Calculated properties

According to r²SCAN, Sc2TaMoC4 [P2/m, No. 10] has a ρ of 7.56 g/cm^3, an energy of cohesion of 7.14 eV atom⁻¹ and a DOS at the Fermi level of 0.307 per eV per atom.
At the r²SCAN level, NaTaWO6 [R3, No. 146] shows a ΔEf of -2.6 eV atom⁻¹.
According to r²SCAN, for one domain at 0 K, Li2MgCl4 [Pna21, No. 33] has an unsigned longitudinal piezoelectric modulus d in the c direction of 20.1 pC/N.
According to a learned potential, quasi-harmonic to first order, on a structure that the potential relaxed and DFT didn't, Lu2SnC MAX phase has an orientationally averaged coefficient of linear thermal expansion α at 300 K from a machine-learned interatomic potential of 9.0 ppm/K, a linear thermal expansivity α averaged over 300–1000 K with a machine-learned force field of 9.5 ppm/K, an average Grüneisen parameter at 300 K from a machine-learning potential of 1.37, an αV KT (300 K, ML potential) of 2.50 MPa/K, a MLIP-predicted coefficient of thermal expansion αa at 300 K of 10.0 ppm/K and a linear thermal expansivity parallel to b at T = 300 K (machine-learned force field) of 10.0 ppm/K.
At the r²SCAN level, TaWTe4 [P-6m2, No. 187] shows a total solar absorptance of a smooth, flat surface of 63 %, a negative of the ratio of the real to the imaginary part of the permittivity at 633 nm of 0.00, an optical reflectance for 633 nm light of 39 % and a luminous transmittance in daylight (10 nm film) of 34 %.
At the r²SCAN level, stannous fluoride (SnF2) [P42/mnm, No. 136] shows a ρ of 4.56 g/cm^3 and an energy of cohesion of 3.88 eV atom⁻¹. Measurements on SnF2 (C2/c) find a cohesive energy of 3.81 eV per atom (heats of formation). Measurements on SnF2 (monoclinic, C2/c) find a density of 4.78 g/cm³ (292 K).
At the r²SCAN level, CaTiPd2 [P4/mmm, No. 123] shows a λep⟨(ħω)²⟩ with the r²SCAN functional of 92 meV² and an α²F-weighted log-average phonon energy from r2SCAN of 13.2 meV.
At the r²SCAN level, Zr6CoAl2 [P-62m, No. 189] (remark: the magnetic order is undecided) shows a net magnetic moment μ of 0.1 μB/atom.
At the GGA-PBEsol level, V2ReAl2Si4 [C222, No. 21] shows a ΔEf of -0.5 eV atom⁻¹.
At the r²SCAN, from the optical spectrum level, Au2InGa2 [P63/mmc] shows a ħω_p (Drude) of 6.59 eV.
According to HSE, Na2TiMoO6 [R-3, No. 148] has a net magnetic moment μ of 0.0 μB/atom.
At the a calculation of masses (PBEsol's bands fitted to HSE06's, without spin-orbit coupling) level, BaSrSnO4 [I4mm, No. 107] (carriers: electrons) shows a HSE06 minimum direct CB1–CB2 splitting near the CBM of 1.56 eV.
At the PBEsol with the coupling to phonons level, BaTl3 [Cmcm] shows a Sommerfeld constant γ of 8.97 mJ/(mol K²).
According to r²SCAN, LaAcF6 [Pm-3, No. 200] has a static εr of 27.
According to perturbation theory for the dielectric response (r²SCAN), rock-salt RbBr [Fm-3m] has an electronic dielectric constant used for the polaron calculation of 2.45.
At the r²SCAN+rVV10 level, Mo2O6·H2O [P21] shows a volume of 11 Å³ per atom.
At the HSE level, cubic PbHfO3 [Pm-3m] shows a calculated minimum direct band gap of 3.50 eV, a ρ of 10.21 g/cm^3 and an energy above the convex hull of competing phases of 79 meV atom⁻¹. Experimentally, PbHfO3 (perovskite, Pbam) has a band gap of 3.4 eV (optical measurement).
According to r²SCAN, xenotime-type lutetium phosphate has a volumetric elastic modulus of 162 GPa, a shear modulus of 76 GPa and an E of 196 GPa. When LuPO4 (I41/amd) is measured, the bulk modulus is 169.3 GPa (Hill average of elastic constants measured by Brillouin scattering), the shear modulus is 73.3 GPa (Hill average of elastic constants measured by Brillouin scattering) and the Young's modulus is 192.1 GPa (Hill average of elastic constants measured by Brillouin scattering).
According to r²SCAN, cesium triiodide (CsI3) [Pnma, No. 62] has a net magnetic moment μ of 0.0 μB/atom.
According to r²SCAN+rVV10, CsCuCl2 [I-4m2, No. 119] has a net magnetic moment μ of 0.0 μB/atom.
At the GGA-PBEsol level, LaRuGe3 [I4mm, No. 107] shows a room-temperature resistivity of 25 uOhm cm.
At the r²SCAN, of the electrons alone, at long wavelengths level, lithium calcium germanate (Li2CaGeO4) [I-42m, No. 121] shows a real part of the refractive index of 1.767 and a birefringence of 0.012.
At the r²SCAN level, Ag2TaNbO6 [P21/c] shows a volume of 12 Å³ per atom.
At the r²SCAN level, CaGa3 [Pm-3m] shows a spectral width of the hyperbolic region of 0.00 eV, a CIELAB chroma of 1, a CIELAB lightness of 93, an a* of 0.00, a b* color value (+ yellow, − blue) of 0.00 and a lowest principal plasma energy of 7.71 eV.
At the r²SCAN level, LuMgCo2B8 [Amm2, No. 38] shows a bulk modulus B0 of 209 GPa.
At the GGA-PBEsol level, tricalcium tungstate (Ca3WO6) [R3, No. 146] shows a static εr of 16. In the lab, Ca3WO6 (P21/c) shows a static permittivity of 15.3 (polycrystal, microwave dielectric measurement).
According to r²SCAN, Ca2Y5As5 [I4/mmm] has a ρ of 4.40 g/cm^3 and an energy of cohesion of 4.75 eV atom⁻¹.
According to r²SCAN, Ti2B2C [P63/mmc] has a ΔEf of -1.0 eV atom⁻¹.
At the r²SCAN level, Nb4ZnC3 [R-3m, No. 166] shows a net magnetic moment μ of 0.0 μB/atom.
According to r²SCAN+rVV10, BaSn2S2 [P-3m1] has a ΔEf of -1.1 eV atom⁻¹.
At the r²SCAN, for the best-conducting or the mean polarisation level, LiMg2Hg2 [P4/mbm, No. 127] shows a lowest plasmon energy ħω_p (highest-conductivity or averaged polarization) of 8.78 eV.
According to r²SCAN, BaHoNi2O6 [P4/mmm, No. 123] (remark: 4f moments left out) has a maximum magnetic moment on an individual atom of 0.70 μ_B, a saturation magnetization of 0.11 T, a magnitude of the spin polarization at the Fermi level of 96 % and an energy of the lowest non-ferromagnetic order relative to the ferromagnetic state of 30 meV per magnetic atom.